Simulation summary

SrTeO₄ (R3̄m, No. 166) was studied in GW (G0W0 from HSE06), where its computed minimum direct band gap equals 3.236 eV. wurtzite InP (uniaxial strain ∥ [11̄00]: +1%) was studied in B3PW91, where its computed minimum direct band gap equals 1.586 eV. When InP (P63mc) is measured, the band gap is 1.42 eV (nanostructure, 300 K, photoluminescence). Pb₂MgSe₃ (P3̄m1, No. 164) (biaxial ε_∥ = -1.2%, (0001) plane) was studied in B3LYP, where its computed minimum direct band gap equals 1.589 eV. Zn₂CdMgO₄ (P4̄2m, No. 111) was studied in DD-RSH-CAM+SOC, where its computed minimum direct band gap equals 3.775 eV. AlInPAs (Cc, No. 9) was studied in TM, where its computed minimum direct band gap equals 1.488 eV. Within HSE, TiRb₂Br₄Cl₂ (I4/mmm, No. 139) is found to have a computed minimum direct band gap of 2.571 eV. GaAlBiSb (Cc) (+3% shear strain between [001] and [010]) was studied in r2SCAN+SOC (remark: doubtful: the gap is so narrow that the bands may be crossed or inverted), where its computed minimum direct band gap equals 0.033 eV. Within TPSS, ordered Cd₀.₂₅Mg₀.₇₅O (P4̄m2, No. 115) is found to have a computed minimum direct band gap of 1.809 eV. Within rSCAN, GaB₄P₄Sb (I4̄, No. 82) is found to have a computed minimum direct band gap of 1.917 eV. Sr₃NF₃ (P2₁/m, No. 11) (at the lattice parameters of Ba₃NF₃) was studied in PBEsol+D3, where its computed minimum direct band gap equals 1.705 eV. YBa₂AsO₆ (Fm3̄m, No. 225) (at the lattice parameters of Ba₂ScAsO₆) was studied in AM05, where its computed minimum direct band gap equals 3.964 eV. HgSc2SeTe3 (P1) was studied in vdW-DF-cx, where its computed minimum direct band gap equals 1.461 eV. ScBiO₃ (R3̄, No. 148) was studied in DFT-LDA, where its computed minimum direct band gap equals 2.151 eV. ordered Sc₀.₅Ga₀.₅N (R3̄m, No. 166) (uniaxial strain ∥ [0001]: +1%) was studied in GGA-PBEsol, where its computed minimum direct band gap equals 2.786 eV. In₂CuAgS₄ (I4̄, No. 82) (under an applied pressure of 4 GPa) was studied in HSE, where its computed minimum direct band gap equals 1.428 eV. Within HSE, CsNaMg2P2 (P4mm) is found to have a computed minimum direct band gap of 1.863 eV.